compound	space group	case	functional	remark	result	experimental value
Hf1 O8 Si2 Zr1	No. 82	-	PBE	-	lattice constant a 4.771 Å; unit cell dimension c 10.58 Å	-
Ba8HfZrO12	R-3	-	HSE06@PBE	-	calculated band gap 4.7 eV	-
fcc gold	-	(311) surface plane, 11.1 Å thick film	PBE	-	work function φ 5.1 eV	Au (Fm-3m): work function 5.1 eV (photoelectric)
delta-molybdenum mononitride	No. 186	-	r2SCAN	-	near-Fermi-level density of states (DOS, window half-width ≈ 0.4 eV) 0.362 states/eV per atom	-
In3 O14 Sc1 Si4	No. 5	-	PBE	doubtful: it includes the strain energy of another functional's geometry	formation energy from the elements -2.5 eV atom⁻¹	-
Ag3 Au2 Cu1 Sn6	No. 148	-	PET-OMAD-S (machine-learned potential)	-	B0 74 GPa	-
ordered PdSi0.5Ge0.5	No. 4	-	PW91	doubtful: it includes the strain energy of another functional's geometry	formation energy from the elements -0.3 eV atom⁻¹	-
Al2 B3 In1 N6	No. 157	-	PBEsol	-	VRH shear modulus G 96.34 GPa; Young's modulus (Voigt–Reuss–Hill average) 253.2 GPa; maximum zone-centre phonon frequency ω_max of the modelled cell 1047 1/cm; Poisson's ratio νH in the Hill approximation 0.314; polycrystalline longitudinal sound velocity 8.949 km/s; transverse sound velocity vt of the polycrystalline aggregate 4.657 km/s	-
Mg6 Si1 Sn2	No. 71	-	PET-MAD-S 1.6 (machine-learned potential)	-	V/N 24 Å³/atom	-
ε-gallium telluride	No. 187	free-standing 2D crystal, 2 ML	PBE+D3(BJ)	doubtful	E_vac − E_VBM 4.8 eV	GaTe (C2/m): ionisation energy 4.95 eV
wurtzite aluminum arsenide	No. 186	(10-10) surface plane, 14.0 Å thick film	r2SCAN+D3(BJ)	-	E_vac − E_VBM 5.6 eV	AlAs (F-43m): ionisation energy 6 eV
C11b NbSi2	I4/mmm	(100) surface, 8.2 Å film	PBE	-	surface energy per unit area 2.2 J/m^2	-
chalcopyrite copper gallium diselenide	No. 122	(110) surface plane, 3.9 Å thick film	MACE-MPA-0 (machine-learned potential)	-	surface energy per unit area 0.3 J/m^2	-
Co1 Cu1 In8 Pd2	No. 89	-	PET-OMat-S (machine-learned potential)	-	VRH shear modulus G 17.15 GPa; Young's modulus (Voigt–Reuss–Hill average) 47.48 GPa; maximum zone-centre phonon frequency ω_max of the modelled cell 193.3 1/cm; Poisson's ratio νH in the Hill approximation 0.384; polycrystalline longitudinal sound velocity 3.275 km/s; transverse sound velocity vt of the polycrystalline aggregate 1.420 km/s	-
cubic GeTe	Fm-3m	(100) surface, 18.0 Å film	RPBE	doubtful: the cells may differ in a second way, such as a distortion that only some of them made, so their differences needn't come from the stated change	electron affinity χ 3.7 eV	GeTe (R3m): electron affinity 4.2 eV (2e+20 carriers per cm³, from Al-Al2O3-GeTe junction, tunnelling)
HfZrS4	P-3m1	Sb substituting for Zr, 1 in 4	LDA	-	substitution energy 4.7 eV	-
Co2 Ni1 Si6	No. 71	(001) surface plane, 5.6 Å thick film	MACE-MPA-0 (machine-learned potential)	-	surface energy per unit area 1.5 J/m^2	-
NiAg3	Pm-3m	-	rSCAN	-	calculated band gap 0.0 eV	-
Ba1 Bi1 Li1	No. 189	(10-10) surface plane, 7.3 Å thick film	HSE06@PBE	-	calculated minimum direct band gap 0.881 eV	-
MnCo	P-6m2	(11-20) surface, 4.9 Å film	SevenNet-0 (machine-learned potential)	-	surface energy per unit area 2.2 J/m^2	-
wurtzite ZnS	P63mc	(10-10) surface, 13.1 Å film	SCAN	-	electron affinity χ 3.5 eV	ZnS (cubic, F-43m): electron affinity 3.9 eV (298 K)
C2 Ti1 V1	No. 123	(110) surface plane, 12.6 Å thick film	r2SCAN	-	surface energy per unit area 1.4 J/m^2	-
Al2 Ga1 P3	-	film, in (010) orientation,, around 12 Å thick, {110} surface in the parent cubic setting, substitutional Sb on the outermost P sites	PBEsol	-	electron affinity χ 4.2 eV	-
Ba-122 (Ba122)	-	(101) surface plane, 3.8 Å thick film	PBEsol	doubtful	work function φ 4.3 eV	BaFe2As2 (122-type iron arsenide, I4/mmm): work function 1.8 eV ((001) face, photoemission spectroscopy)
scandium aluminate	No. 161	(11-20) surface plane, 5.1 Å thick film	vdW-DF-C09	-	E_vac − E_VBM 6.5 eV	-
Li1 Ta1 Zr1	No. 194	(10-10) surface plane, 8.2 Å thick film	optB88-vdW	-	near-Fermi-level density of states (DOS, window half-width ≈ 0.2 eV) 0.889 states/eV per atom	-
Ba2 Mo1 O6 Zn1	No. 225	neutral zinc-on-molybdenum antisite, 40-atom host supercell	HSEsol	-	calculated largest spacing between adjacent energy levels near the Fermi level 2.807 eV; calculated occupied-unoccupied gap 0.000 eV	-
CsCl-type RuSi	Pm-3m	(110) surface, 8.2 Å film	LDA	doubtful: it includes the strain energy of another functional's geometry	surface energy per unit area 2.1 J/m^2	-
scandium phosphide	No. 194	-	PBEsol	-	V/N 18 Å³/atom	ScP (Fm-3m): volume 18.74 Å³/atom (diffraction)
SnSi2CGe2	Cm	(010) surface, 7.4 Å film	PBE+D3(BJ)	-	E_vac − E_VBM 4.6 eV	-
ordered Al0.75In0.25N	No. 215	-	PET-OMat-S (machine-learned potential)	-	VRH shear modulus G 101.3 GPa; Young's modulus (Voigt–Reuss–Hill average) 254.0 GPa; maximum zone-centre phonon frequency ω_max of the modelled cell 673.0 1/cm; E_mix (ref. InN and AlN, both F-43m) 58.62 meV/atom; Poisson's ratio νH in the Hill approximation 0.254; HV (empirical estimate) 15.29 GPa	-
InGaSe2	P63mc	sheet, 1 layer	optB88-vdW	doubtful	E_vac − E_VBM 6.3 eV	-